{"compound": "vanadium carbide", "space_group": "P6₃/mmc", "system": "initially NiAs-type", "method": "GFN1-xTB (tight binding)", "volume [Å³/atom]": 8.9, "measured": "VC (Fm-3m): volume = 9.14 Å³/atom (diffraction)"}